Simulation summary

| Formula | Symmetry | System | lab value | Theory | Volume [Å3/atom] |
|---|---|---|---|---|---|
| wurtzite GaN | P63mc | +1.5% biaxial strain in the (0001) plane | unstrained GaN (P63mc): volume 11.52 Å³/atom (diffraction) | MACE-MPA-0 (machine-learned potential) | 12.0 |